First-principles data

When BaSr2SnSe4 [P4/mmm, #123] is calculated with r²SCAN, the magnetization M is 0.00 Bohr magnetons per atom.

We ran r²SCAN+rVV10 on (ClOF3)2(Cl2) [P-1, #2] and found that its cell volume per atom is 17.1 Å³/atom.

We ran r²SCAN on Fe2GaB2 [Cmmm] and found that its site magnetic moment (max.) is 1.57 μB, its μ_0M_s is 0.77 T, its spin polarization ratio at the Fermi energy (absolute value) is 39 % and its energy of the lowest non-ferromagnetic order relative to the ferromagnetic state is 6 meV per magnetic atom.

We ran r²SCAN on Tl2SiF6 [Fm-3m] and found that its G is 6 GPa and its elastic modulus (E) is 17 GPa.

We ran a learned potential, on a structure that the potential relaxed and DFT didn't on Cu2WSiN4 [Pc] and found that its volume of the MLFF-optimized structure without DFT optimization is 11.19 Å³/atom, its E_f (MLIP energy and geometry, not DFT-relaxed) is -0.258 eV per atom and its machine-learned force field energy above the hull of competing phases (MLFF-optimised geometry, not optimised by DFT) is 250 meV atom⁻¹.

We ran r²SCAN on BaHgO2 [R-3m] and found that its density ρ is 6.44 g/cm³, its signed distance to the hull of all other phases (positive above) is -171 meV atom⁻¹ and its E_coh is 3.82 eV per atom.

When FeMoO4Cl [P4/nmm, #129] is calculated with r²SCAN+rVV10, the cell volume per atom is 16.1 Å³/atom. In the lab, it shows a volume of 16.24 Å³/atom (diffraction).

When ThSn [Cmcm, #63] (no spin) is calculated with r²SCAN, the density ρ is 9.60 g/cm³, the E_coh is 5.23 eV per atom and the electronic density of states at the Fermi level N(EF) is 0.525 per eV per atom.

We ran PBE+U fit to orders on Fe2OF4 [P2/m, #10] (transition: Néel) and found that its Curie–Weiss temperature ΘCW from exchange parameters fitted to magnetic orderings is -1113 K, its spin-wave bandwidth (total-energy mapping method) is 106 meV and its spin-wave velocity (total-energy mapping) is 29.5 km/s.

When K2V(CN2)2N [Cmm2, #35] is calculated with r²SCAN, the density ρ is 2.16 g/cm³, the signed distance to the hull of all other phases (positive above) is 175 meV atom⁻¹ and the E_coh is 4.95 eV per atom.

We ran r²SCAN+rVV10 on TeO2 [P-421m, #113] and found that its computed Eg is 3.05 eV. Experiment gives TeO2 (P43212) a band gap of 3.69 eV (powder, 295 K, diffuse reflectance).

When Tm2O2Se [P63/mmc] is calculated with r²SCAN, the density ρ is 9.08 g/cm³ and the signed distance to the hull of all other phases (positive above) is -68 meV atom⁻¹.